Compound; Symmetry; Case; experimental value; Theory; Remark; Result
ScTiRuFe; F-43m; -; -; PBEsol; -; formation energy -0.42 eV/atom
NiAs-type BaO; P63/mmc; under biaxial strain of +1% in the (10-10) plane; unstrained BaO (Fm-3m): highest zone-centre phonon = 146 cm⁻¹ (infrared TO mode); vdW-DF2; without LO-TO splitting; highest zone-center phonon frequency 400 cm-1
ordered NbAs0.25P0.75; C2; under biaxial strain of -0.75% in the (001) plane; -; HSE06; -; "density of states within about 0.2 eV of the Fermi level 0.078 states/eV per atom; energy relative to the unstrained cell 2.617 meV/atom; mean in-plane stress, positive in tension -3.584 GPa"
NaGeSb; P3m1; -; -; PET-MAD-S 1.6+D3(BJ) (machine-learned potential); -; lowest optical phonon at the zone centre (negative if imaginary) 109.0 cm⁻¹
Ca2Al3GaTe8; Pm; -; -; GW (G₀W₀@r²SCAN); -; calculated band gap 2.09 eV
Tl2Ga2Se3Te; R3m; under biaxial strain of +1.6% in the (0001) plane; -; PET-OMat-S+D3(BJ) (machine-learned potential); -; "energy relative to the unstrained cell 3.299 meV/atom; mean in-plane stress, positive in tension 1.126 GPa"
ScAgTe2; P3m1; -; -; LDA; -; formation energy -0.73 eV/atom
WNi2; Cmcm; -; -; PBEsol; -; "longitudinal speed of sound in a polycrystal 5.520 km/s; transverse speed of sound in a polycrystal 2.771 km/s; elastic Debye temperature 404.2 K"